DFT results

Task: estimate the PET-OMAD-S (machine-learned potential) result for Cs2ScAlTe4 (C2).
Answer: isotropic aggregate V_S 1.082 km s⁻¹ and Debye temperature from elastic constants 104.5 K

Task: estimate the r²SCAN+D4+SOC result for LaZn4 (I4/mmm) (remark: doubtful: it includes the strain energy of another functional's geometry).
Answer: ΔE_f -0.28 eV per atom
In the lab, LaZn4 (Cmcm) shows a formation enthalpy of -162 kJ/mol (powder, 298 K, solution calorimetry in liquid tin).